Simulation summary

PET-MAD-S 1.6 (machine-learned potential) gives Al3As3GaP [Amm2] an atomic volume of 22 Å^3/atom.

DFT (LDA) predicts that intermetallic Nb6AlAu [Pm-3] has an atomic volume of 17 Å^3/atom.

PW91 gives M'-type yttrium tantalate an atomic volume of 13 Å^3/atom. In the lab, YTaO4 (P2/c) shows a volume of 12.25 Å³/atom (diffraction).

WC gives CdSeTeZn [R3m] an atomic volume of 29 Å^3/atom.

PET-OMat-S (machine-learned potential) gives the yttrium aluminum gallium nitride YAl2GaN4 [P2/m] an atomic volume of 10 Å^3/atom.

optB88-vdW gives NaCl-type lutetium nitride an atomic volume of 13 Å^3/atom. Measurements on it find a volume of 13.53 Å³/atom (diffraction).

DFT (LDA) gives the indium gallium phosphide In3GaP4 [P-43m] an atomic volume of 23 Å^3/atom.

MACE-MPA-0 (machine-learned potential) predicts that gamma-CuBr [F-43m] has an atomic volume of 24 Å^3/atom. As measured, it has a volume of 23.03 Å³/atom (diffraction).

EAM (force field) gives B11 CuTi an atomic volume of 15 Å^3/atom. In the lab, it shows a volume of 14.22 Å³/atom (diffraction).

PET-MAD-S 1.6 (machine-learned potential) gives BiPd [P63/mmc] an atomic volume of 23 Å^3/atom. Measurements on it find a volume of 22.04 Å³/atom (diffraction).

DFT-PBE gives L12 FeNi3 [Pm-3m] an atomic volume of 11 Å^3/atom. As measured, it has a volume of 11.14 Å³/atom (diffraction).

MACE-MPA-0 (machine-learned potential) gives rock-salt ScS [Fm-3m] an atomic volume of 18 Å^3/atom. When it is measured, the volume is 17.23 Å³/atom (diffraction).

DFT-PBEsol predicts that the titanium tin oxide TiSnO4 [P63mc] has an atomic volume of 27 Å^3/atom.

RPBE predicts that Heusler CuAuZn2 [Fm-3m] has an atomic volume of 15 Å^3/atom. When it is measured, the volume is 14.38 Å³/atom (diffraction).

MACE-MPA-0 (machine-learned potential) predicts that the aluminum gallium antimonide AlGaSb2 [Cm] has an atomic volume of 30 Å^3/atom.

DFT (r2SCAN) predicts that Ge3Sn [Cm] has an atomic volume of 26 Å^3/atom.

MEAM (force field) gives D03 Co3Fe an atomic volume of 11 Å^3/atom.

MEAM (force field) predicts that Co3Cu2 [C2/m] has an atomic volume of 12 Å^3/atom.

SevenNet-0 (machine-learned potential) predicts that alpha-cristobalite germanium dioxide [P41212] has an atomic volume of 16 Å^3/atom. In experiments on GeO2 (P42/mnm), the volume is 9.26 Å³/atom (diffraction).

MACE-MPA-0 (machine-learned potential) gives Ge2Ir3PtSi2 [Pm] an atomic volume of 15 Å^3/atom.

GFN1-xTB (tight binding) gives the tin silicide Sn3Si [P-4m2] an atomic volume of 31 Å^3/atom.

r2SCAN+rVV10 predicts that W2CrMoO12 [Cm] has an atomic volume of 12 Å^3/atom.

PET-OMat-S (machine-learned potential) predicts that Al3AsB2GaP5 [Cm] has an atomic volume of 18 Å^3/atom.

r2SCAN+SOC predicts that In2S2Te [Cc] has an atomic volume of 30 Å^3/atom.